DFT results

monoclinic indium monoselenide, uniaxial [010] strain of +2.25%
functional: PET-OMAD-S+D3(BJ) (machine-learned potential)
remark: without LO-TO splitting
highest phonon wavenumber at q = 0 (without LO–TO splitting): 220 cm^-1
expt.: unstrained InSe (gamma (layered), R3m): highest zone-centre phonon 227 cm⁻¹ (Raman)